Calculated properties

- rhombohedral gallium sesquiselenide in R-3c, No. 167: PET-OMAD-S (machine-learned potential) mean atomic volume 21 Å³ per atom; vs lab value: Ga2Se3 (Cc): volume = 24.56 Å³/atom (diffraction)
- cubic K2SnCl6 in Fm-3m: PET-MAD-S 1.6 (machine-learned potential) mean atomic volume 28 Å³ per atom; vs lab value: volume = 27.64 Å³/atom (diffraction)
- Suzuki-type Na6MnCl8: r2SCAN+rVV10 mean atomic volume 23 Å³ per atom; vs lab value: volume = 23.59 Å³/atom (diffraction)
- trigonal Sr4Al3GaSi4H4 in P3m1, No. 156: DFT (PBEsol) mean atomic volume 18 Å³ per atom
- monoclinic TaNb3PN3 in Pm, No. 6: r2SCAN meta-GGA mean atomic volume 12 Å³ per atom
- hexagonal barium silicide in P6/mmm, No. 191: DFT (PBEsol) mean atomic volume 24 Å³ per atom; vs lab value: volume = 26.87 Å³/atom (diffraction)
- FeSi-type RuSi in P213: DFT (PBEsol) mean atomic volume 13 Å³ per atom
- orthorhombic indium metal in Cmce, No. 64: MACE-MPA-0 (machine-learned potential) (remark: doubtful: it relaxed to a cell whose proportions differ from the given one's by over 8%) mean atomic volume 30 Å³ per atom; vs lab value: In (I4/mmm): volume = 26.14 Å³/atom (diffraction)
- orthorhombic GeSi4C in Imm2, No. 44: DFT-LDA mean atomic volume 17 Å³ per atom
- L12 Fe3Pd in Pm-3m, No. 221: DFT (PBEsol) mean atomic volume 12 Å³ per atom; vs lab value: volume = 13.91 Å³/atom (diffraction)
- NbWS4 in Cm: PBE+D3(BJ) mean atomic volume 18 Å³ per atom
- Ni4As3Bi in Imm2: DFT (PBEsol) mean atomic volume 15 Å³ per atom